DFT results

compound  symmetry  system  experiment  theory  remark  result
Ta3V  P2/m  under -0.8% of biaxial strain in the (001) plane ({211} on the underlying cubic axes)  -  BLYP  -  average DOS within approximately ±0.4 eV of the Fermi level 1.400 states/eV per atom
GaBSb2  No. 160  neutral Sb-on-B antisite (SbB), supercell size: 28 atoms, reference: pure elements  -  LDA  doubtful: it includes the strain energy of another functional's geometry  E_form -0.08 eV
Sn2GeSi2  No. 44  As on the Si site (AsSi) (site 3 of 4), As doping level: 12.5%  -  r2SCAN  -  average DOS within approximately ±0.4 eV of the Fermi level 0.143 states/eV per atom
BaAg2As2  No. 139  -  -  PET-MAD-S 1.6 (machine-learned potential)  -  enthalpy of formation -0.60 eV per atom
Nb2WMoSe8  Pmm2  Cl substituting for Se (site 2 of 4), 1 in 16  -  GFN1-xTB (tight binding)  doubtful: it relaxed to a cell whose proportions differ from the given one's by over 8%  average DOS within approximately ±0.4 eV of the Fermi level 0.490 states/eV per atom
Sn3Si5  Pm  -  -  optB88-vdW  -  enthalpy of formation 0.18 eV per atom
In4GaP2Sb3  No. 8  neutral H interstitial defect (H_{i}), supercell size: 30 atoms, reference: pure elements  -  PBE+D3(BJ)  doubtful: it includes the strain energy of another functional's geometry  E_form 0.94 eV
Cu3N  Pm-3m  neutral Cu vacancy, 32-atom cell, Cu-rich  -  SevenNet-l3i5 (machine-learned potential)  -  E_form 0.16 eV
Zr3TiSi4  No. 6  In on the Si site (InSi) (site 2 of 4), 1/16 substitution  -  rSCAN  doubtful: it includes the strain energy of another functional's geometry  substitution energy 1.85 eV
Ga3AsN2  No. 36  neutral F interstitial defect (F_{i}), 36-atom supercell  -  vdW-DF-cx  -  total magnetic moment per cell 1 μ_B; maximum atom-resolved spin moment 0.416 μ_B
FeCoNi(100) surface  No. 44  6.2 Å thick  -  PBE  -  E_vac − EF 4.33 eV
Cu4Mn2SiGeS8  Pm  -  -  r2SCAN  -  total magnetic moment per atom 0.62 μB per atom
HfTa2Ge6  No. 21  -  -  r2SCAN  -  average DOS within approximately ±0.2 eV of the Fermi level 0.236 states/eV per atom
MgZnCl4  C2/m  sheet, 1 layer  -  PBE+D3  -  electron affinity 3.48 eV
ZrSi3O8  No. 143  neutral missing O atom (VO) (site 3 of 4), 36-atom supercell  -  PBEsol  -  mean radial displacement of the defect's first coordination shell (positive outward) -0.364 Å; displacement d_max of the most displaced host atom 0.432 Å
silicon(IV) oxide (SiO2)  No. 1  N on the O site (NO) (site 5 of 8), N doping level: 12.5%  -  PBEsol+D3(BJ)  -  total magnetic moment per cell 1 μ_B; maximum atom-resolved spin moment 0.276 μ_B
HfZrS3Te  No. 156  Ta on the Hf site (TaHf), 1/4 substitution  -  PBE+D3(BJ)  -  substitution energy 2.17 eV
InBP2  R3m  -  -  RPBE  -  V/N 19.2 Å3/atom
germanium triphosphide (GeP3)  No. 166  -  volume = 17.81 Å³/atom (diffraction)  PET-MAD-S 1.6 (machine-learned potential)  -  V/N 17.9 Å3/atom
ilmenite-type zinc metagermanate  No. 148  -  -  r2SCAN  -  V/N 9.9 Å3/atom
WSn2  P6222  (0001) surface, 5.0 Å film  -  CHGNet 0.3.0 (machine-learned potential)  -  E_surf -0.13 J/m²
Li4Zn4AsP3  P-43m  -  -  PET-OMat-S (machine-learned potential)  -  bulk modulus 57 GPa
Ta5NbC3N3  No. 44  neutral C-on-N antisite (CN) (next to 5 Ta), 36-atom supercell  -  PBEsol  -  average DOS within approximately ±0.4 eV of the Fermi level 0.348 states/eV per atom
PbCdTe2(11-20) surface  No. 166  6.6 Å thick  -  PBEsol  -  electron affinity 4.55 eV